DFT-PBEsol gives Li4AgNI2 (Immm) a G_VRH of 14.08 GPa, an E_VRH of 36.40 GPa, a Voigt-Reuss-Hill Poisson ratio ν_VRH of 0.293, a longitudinal sound speed in the polycrystalline material of 3.431 km/s and a transverse acoustic velocity vT in polycrystalline form of 1.857 km/s.
DFT (r2SCAN) gives SrBaSb2O4Cl2 (Amm2, no. 38) a mean atomic volume of 20.0 Å³/atom.
rVV10 gives SiSSe (C2/m, no. 12) a mean atomic volume of 26.3 Å³/atom.
PET-OMat-S (machine-learned potential) predicts that Hg4SiGe3Te4 (P3m1, no. 156) (biaxial ε∥ = -2.25%, (0001) plane) (remark: without LO-TO splitting) has a highest phonon wavenumber at q = 0 (without LO–TO splitting) of 235 cm⁻¹.
DFT (r2SCAN) gives Ag8SF6 (R-3, no. 148) (remark: without LO-TO splitting) a highest phonon wavenumber at q = 0 (without LO–TO splitting) of 354 cm⁻¹.
PET-MAD-S 1.6 (machine-learned potential) gives Ca2Zn2AsS2Cl (Imm2) a formation energy per atom of -1.36 eV/atom.
DFT (LDA) predicts that B3P2Sb (Imm2) (at 4 GPa) has a calculated band-gap energy of 0.53 eV.
rVV10 gives CdAt2 (R-3m, no. 166) (2 GPa) a lowest zone-center optical phonon frequency (negative if imaginary) of 41.00 cm⁻¹.
DFT-PBEsol predicts that RbKPdBr2Cl2 (P2/m) has a transverse acoustic velocity vT in polycrystalline form of 1.456 km/s and a Debye temperature from elastic wave velocities of 151.6 K.
BEEF-vdW predicts that Fe6ZnGe (P4/mmm) has a density of states within about 0.2 eV of the Fermi energy of 0.475 states/eV per atom, a spin polarization near EF of -48.07 % and a largest on-site spin moment of 2.498 Bohr magnetons.
DFT-PBEsol predicts that LiF2H (P63/mmc, no. 194) has a lowest zone-center optical phonon frequency (negative if imaginary) of 48.08 cm⁻¹, a mean electronic dielectric constant ε∞ of 1.941, a n∞ (orientational average) of 1.393 and a birefringence (ne − no) of 0.100. Experiment gives LiF2H (R-3m) a refractive index of 1.319 (at 589 nm, middle principal value).
DFT (r2SCAN) gives Zn4MgSSe4 (I-4m2, no. 119) a calculated minimum direct band gap of 2.218 eV.
LDA+U predicts that SnMnSr2O6 (I4/m, no. 87) has a largest on-site spin moment of 2.837 Bohr magnetons.
r2SCAN+D3(BJ) predicts that SnSr2O4 (Cmce, no. 64) (-3% biaxial strain parallel to (100), zero out-of-plane strain) has a total energy per atom referenced to zero strain of 28.63 meV per atom and a mean biaxial stress (tension positive) of -11.18 GPa.
DFT (r2SCAN) gives Al5CuRu4 (P4/mmm, no. 123) an a of 3.010 Å, a length of lattice vector c of 14.58 Å, a density of 7.574 g/cc and a mean nearest-neighbour distance of 2.557 Å.
hybrid DFT (HSE06) gives InBa2PO6 (Fm-3m, no. 225) an electron band mass of 0.24 m₀.
r2SCAN+SOC predicts that HfTiZn4Al2 (P-6m2) has a formation energy per atom of -0.09 eV/atom.
r2SCAN+rVV10+SOC gives GaIn2Na3O6 (P-31m, no. 162) ([0001] axis strained by +2%, remaining dimensions unchanged) a total energy per atom referenced to zero strain of 3.297 meV per atom and a σ_uniaxial (tensile > 0) of 4.393 GPa.
PET-MAD-S 1.6 (machine-learned potential) predicts that InGa5ScN7 (R3m) has a mean atomic volume of 12.4 Å³/atom.
TPSS predicts that A15 SnTa3 (ε_[111] = -1.5%, uniaxial) has a calculated band-gap energy of 0.00 eV. Experimentally, unstrained SnTa3 (A15, Pm-3n) has a band gap of 0 eV (a metal, no gap).
DFT (r2SCAN) predicts that SrCdH2O2F2 (Pm) (remark: without LO-TO splitting) has a highest phonon wavenumber at q = 0 (without LO–TO splitting) of 3598 cm⁻¹.
hybrid DFT (HSE06) gives NiRhSi2 (P4mm, no. 99) a calculated band-gap energy of 0.00 eV.
MACE-MPA-0 (machine-learned potential) gives HfLa2BaO6 (R3, no. 146) a formation energy per atom of -3.46 eV/atom.
HISS predicts that Zn2OS (Pmmn, no. 59) has a calculated band-gap energy of 2.86 eV. Experimentally, ZnO0.5S0.5 (alloy) has a band gap of 2.6 eV (film).
mBJ gives CaGeTe2 (R-3m, no. 166) (3 GPa) a calculated minimum direct band gap of 1.622 eV.
hybrid DFT (HSE06) predicts that GeO2 (P21/c, no. 14) (in the unit cell of TiO2) has a calculated minimum direct band gap of 2.882 eV. As measured, unstrained GeO2 (rutile, P42/mnm) has a band gap of 4.68 eV.
hybrid DFT (HSE06) gives TaSTe (F-43m, no. 216) a density of states within about 0.4 eV of the Fermi energy of 0.536 states/eV per atom.
hybrid DFT (HSE06) gives Al3PdCa2 (R-3m, no. 166) a calculated band-gap energy of 0.00 eV.
DFT-PBEsol predicts that PdPtNb2 (I4/mmm, no. 139) (in the unit cell of Nb2PtNi) has an in-plane ρλ product of 7.463 10⁻¹⁶ Ω m² and a c-axis resistivity scaling figure of merit (ρ0λ) of 8.030 10⁻¹⁶ Ω m².
PET-MAD-S 1.6 (machine-learned potential) gives CdInGaSe2Te2 (C2) (remark: without LO-TO splitting) a highest phonon wavenumber at q = 0 (without LO–TO splitting) of 234 cm⁻¹.
DFT (r2SCAN) gives YInO3 (Pnma) a mean atomic volume of 12.9 Å³/atom. In experiments on YInO3 (P63cm), the volume is 13.86 Å³/atom (diffraction).
DFT (r2SCAN) predicts that zinc-blende SiGe (F-43m) (+1.2% biaxial strain in the (111) plane) has a lowest zone-center optical phonon frequency (negative if imaginary) of 404.6 cm⁻¹, a κl,avg (300 K) of 119.2 W m-1 K-1, a κL (⊥ c, 300 K) of 117.9 W m-1 K-1, a lattice contribution to the c-axis thermal conductivity at room temperature of 121.9 W m-1 K-1 and a direction-averaged lattice contribution to the thermal conductivity at room temperature with every element isotopically pure of 181.1 W m-1 K-1.